Computed values

Experimentally, Zr3N4 (I-43d) has a band gap of 1.6 eV (cubic (c-Zr3N4)). With PBE0, we obtain for c-Zr3N4 (I-43d, No. 220) (on the r2SCAN structure) a calculated bandgap of 2.3 eV.

With DD-r2SCANH with spin-orbit coupling, we obtain for rhombohedral NaLuS2 (R-3m, No. 166) (on the r2SCAN structure) a calculated smallest direct gap of 4.99 eV.

In the lab, CaF2 (Fm-3m) shows a shear modulus of 41.8 GPa (fluorite, isotropic polycrystalline average), a Young's modulus of 110 GPa, a Poisson's ratio of 0.28 (polycrystal, hot forged), a C11 of 165 GPa (293 K) and a C12 of 43.98 GPa (single crystal, 298 K). Calculations on CaF2 (Fm-3m) with rev-vdW-DF2 yield a polycrystalline shear modulus G of 41.2 GPa, an E_iso of 106 GPa, an isotropic Poisson's ratio of 0.289, an elastic stiffness constant C11 of 163 GPa, an elastic stiffness constant C12 of 44.0 GPa and an elastic stiffness constant C13 of 44.0 GPa.

As measured, Ba4Cu3Ge20 (Pm-3n) has a volume of 22.53 Å³/atom (diffraction). With r2SCAN+rVV10, we obtain for Ba4Cu3Ge20 clathrate an atomic volume of 22 Å3/atom.

As measured, CuZn (Pm-3m) has a Debye temperature of 299 K. Calculations on beta-brass (CuZn) (Pm-3m) with PBEsol yield a longitudinal sound speed c_l of 4.65 km/s, a transverse sound velocity of 2.07 km/s and a T_D of 263 K.

When MgCO3 (R-3c) is measured, a = 4.632, c = 14.991 Å. Calculations on magnesite (MgCO3) (R-3c, No. 167) with PBE+D3 yield a unit-cell parameter a of 4.662 Å and a lattice constant c of 15.022 Å.

In experiments on PdS (P42/m), a = 6.429, c = 6.611 Å (tetragonal, single crystal, X-ray diffraction). With SCAN, we obtain for vysotskite (PdS) a unit-cell parameter a of 6.457 Å and a lattice constant c of 6.619 Å.

When Cr2AlC (P63/mmc) is measured, the shear modulus is 105 GPa (polycrystal, ultrasonic speeds of sound), the Young's modulus is 299 GPa (polycrystal, sintered, density 4.95 g/cm3, parallel to compaction direction) and the Poisson's ratio is 0.2. Calculations on Cr2AlC MAX phase (P63/mmc) with BEEF-vdW yield a polycrystalline shear modulus G of 131 GPa, an E_iso of 313 GPa, an isotropic Poisson's ratio of 0.198, an elastic stiffness constant C11 of 341 GPa, an elastic stiffness constant C12 of 69.3 GPa and an elastic stiffness constant C13 of 95.3 GPa.

With r2SCAN+rVV10, we obtain for hexagonal Fe2(SeO3)3 (P6_3/m, No. 176) a cohesion energy of 4.25 eV per atom.

Measurements on Sb2Te3 (R-3m) find a highest zone-centre phonon of 165 cm⁻¹ (rhombohedral, Raman spectroscopy). Calculations on tellurantimony (Sb2Te3) with HSE06 (remark: without LO-TO splitting) yield a highest optical phonon frequency at Γ of 178 cm^-1.

With vdW-DF3-opt2, we obtain for alpha-ZrPt a unit-cell parameter a of 3.425 Å, a b-axis length of 10.354 Å and a lattice constant c of 4.286 Å.

As measured, PrScO3 (Pnma) has a static permittivity of 29 (film, along b, microwave microscopy). Calculations on perovskite PrScO3 with revPBE+D3 yield a total (electronic + ionic) dielectric constant of 26.

Experimentally, Ba3V2O8 (R-3m) has a volume of 15.79 Å³/atom (diffraction). Calculations on rhombohedral Ba3V2O8 (R-3m, No. 166) with HSE06 yield an atomic volume of 16 Å3/atom.

Experimentally, CdSnP2 (I-42d) has a formation enthalpy of -89.8 kJ/mol. Calculations on chalcopyrite CdSnP2 (I-42d) with RPBE yield an E_form of -0.1 eV per atom.

With revPBE, we obtain for barite (BaSO4) (remark: from a calculation that gave no moduli) an elastic stiffness constant C11 of 68.6 GPa, an elastic stiffness constant C12 of 31.9 GPa, an elastic stiffness constant C13 of 30.6 GPa, an elastic stiffness constant C33 of 74.4 GPa, an elastic stiffness constant C44 of -1.6 GPa and an elastic stiffness constant C66 of 12.4 GPa.

As measured, Y2S3 (P21/m) has a formation enthalpy of -1180 kJ/mol (298 K). With BEEF-vdW, we obtain for δ-Y2S3 (P21/m) an E_form of -2.2 eV per atom.

When ZrW2O8 (P213) is measured, the band gap is 4.0 eV (powder). With CAM-B3LYP, we obtain for ZrW2O8 (P213) (on the r2SCAN structure) a calculated bandgap of 8.3 eV.

With HSE06+D3, we obtain for B20 CoSi (P2_13, No. 198) a magnetic moment of 0.5 μ_B/atom.

Experimentally, FeP4 (P21/c) has a band gap of 0.32 eV (monoclinic, 300 K, thermal gap, twice the resistivity activation energy, resistivity vs temperature). With PBE0, we obtain for alpha-FeP4 (P21/c) a calculated smallest direct gap of 2.76 eV.

When Cr2(SO4)3 (R-3) is measured, a = 8.132, c = 21.943 Å (hexagonal). With r2SCAN+D4, we obtain for rhombohedral Cr2(SO4)3 (R-3, No. 148) a unit-cell parameter a of 8.094 Å and a lattice constant c of 21.990 Å.

Measurements on LiGaSe2 (Pna21) find a band gap of 3.34 eV (single crystal, 298 K). With PBE, we obtain for orthorhombic LiGaSe2 a calculated bandgap of 2.0 eV.

Experimentally, EuO (Fm-3m) has a C44 of 54.2 GPa (78 K). With LDA, we obtain for EuO (Fm-3m) an elastic stiffness constant C33 of 276 GPa, an elastic stiffness constant C44 of 61.4 GPa and an elastic stiffness constant C66 of 61.4 GPa.

As measured, NdB6 (Pm-3m) has a volume of 10.05 Å³/atom (diffraction). With r2SCAN, we obtain for cubic NdB6 (Pm-3m, No. 221) an atomic volume of 10 Å3/atom.

When WCl4 (C2/m) is measured, the formation enthalpy is -443.1 kJ/mol, or -0.9185 eV/atom (298 K). With HSE06, we obtain for monoclinic WCl4 (C2/m, No. 12) an E_form of -0.9 eV per atom.

As measured, NaOsO3 (Pnma) has an ordered moment of 1 μB (perovskite, for Os). Calculations on NaOsO3 (Pnma) with MS2 yield a local spin moment on Os of 0.90 μB.

As measured, VSe2 (P-3m1) has a bulk modulus of 46.5 GPa (1T trigonal, 300 K, high-pressure powder x-ray diffraction). With vdW-DF3-opt2, we obtain for 1T-VSe2 (P-3m1, No. 164) a bulk modulus of 44 GPa.

In the lab, LiCrGe2O6 (P21/c) shows a = 9.792, b = 8.715, c = 5.335 Å (monoclinic pyroxene, low-temperature, 2 K, neutron powder diffraction, on the paper's own axes). With AM05, we obtain for LiCrGe2O6 pyroxene a unit-cell parameter a of 9.590 Å, a b-axis length of 8.705 Å, a lattice constant c of 5.340 Å and a β angle of 102.98 °.

When AgCl (Fm-3m) is measured, the band gap is 3.3 eV (approximate). Calculations on rock-salt AgCl (Fm-3m) with r2SCAN0 yield a calculated bandgap of 3.5 eV.

In the lab, MnPt (P4/mmm) shows a = 2.83, c = 3.665 Å (L1_0, primitive tetragonal cell). With PBE0, we obtain for tetragonal MnPt (P4/mmm, No. 123) a unit-cell parameter a of 2.876 Å and a lattice constant c of 3.650 Å.

Measurements on SnS (Pnma) find a smallest direct gap of 1.39 eV (alpha-SnS, orthorhombic Pnma, single crystal, 27 K, spectroscopic ellipsometry). With B3LYP, we obtain for alpha-SnS (Pnma, No. 62) a calculated smallest direct gap of 2.67 eV.

As measured, Zn2P2S6 (C2/m) has a = 5.98, b = 10.347, c = 6.806 Å (295 K, powder XRD, on the paper's own axes). Calculations on monoclinic Zn2P2S6 (C2/m, No. 12) with PBE yield a unit-cell parameter a of 6.012 Å, a b-axis length of 10.415 Å, a lattice constant c of 7.762 Å and a β angle of 105.15 °.

When TiPd (Pm-3m) is measured, the volume is 16.08 Å³/atom (diffraction). Calculations on B19 TiPd (Pmma, No. 51) with HSE06 yield an atomic volume of 16 Å3/atom.